Computed values

Within PET-OMat-S (machine-learned potential), the tungsten aluminum nitride W2Al5N7 (P-6m2) is found to have a V/N of 9.4 Å3/atom.

Ti3NbO8 (P2/m) (+1.5% biaxial strain in the (100) plane) was studied in DFT (PBE), where its length of lattice vector a equals 4.623 Å, its cell parameter along the b axis equals 3.027 Å, its unit-cell edge length c equals 9.560 Å, its ρ equals 4.524 g/cm³, its ⟨dNN⟩ equals 1.987 Å and its min. O–1NN distance equals 1.957 Å.

the barium titanium tantalum oxide Ba2TiTaO6 (P4/mmm) ((100) biaxial strain, ε = +1%) was studied in PET-OMat-S (machine-learned potential), where its V/N equals 13.9 Å3/atom.

the Ta-Os-Fe-Ir compound Ta4OsFe2Ir (R-3m) (under uniaxial strain of -1.2% in the [0001] direction) was studied in r2SCAN meta-GGA, where its V/N equals 15.4 Å3/atom.

Within DFT (PBE), Ti6BSi2 (P-62m) (+3% shear, axes [1-100] and [0001]) is found to have a theoretical bandgap energy of 0.00 eV.

A free-standing 2D crystal of lead mercury selenide PbHgSe2 (in-plane strain: +0.75%, biaxial) was studied in DFT (PBEsol) (remark: doubtful), where its electron affinity equals 5.53 eV.

In the lab, TlInSe2 (I4/mcm) shows a smallest direct gap of 1.36 eV (TlSe type, single crystal, forbidden direct transition, extrapolated to zero pressure, optical absorption). the thallium indium selenide TlInSe2 (I4/mcm) was studied in GW (G0W0@PBE), where its theoretical smallest valence-to-conduction band gap at the same k-point equals 0.939 eV.

A sheet of MgI2 was studied in PET-OMat-S+D3(BJ) (machine-learned potential) (remark: without LO-TO splitting), where its top zone-centre optical mode equals 288 1/cm.

Within DFT (PBE), monoclinic ZrO2 (remark: doubtful) is found to have a hole conductivity effective mass (directional harmonic mean) of 2.551 m₀.

Within GW (G0W0@PBE), ZnBeSeTe (Pmm2) ((100) biaxial strain, ε = +2.4%) is found to have a theoretical bandgap energy of 2.09 eV.

Within PET-OMAD-S (machine-learned potential), Li3Al2Bi2 (C2/m) (-1.6% biaxial strain in the (100) plane) is found to have a V/N of 22.4 Å3/atom.

Experimentally, NiWO4 (P2/c) has an ordered moment of 2.25 μB (for Ni, by neutron diffraction, on a single crystal). the nickel tungsten oxide NiWO4 (Cmmm) (moments aligned ferromagnetically) was studied in optB88-vdW, where its electronic DOS in a window of about ±0.4 eV centered on the Fermi energy equals 0.310 states/eV per atom, its degree of spin polarisation around EF equals -6.82 % and its max. atomic spin moment ms equals 1.250 μB.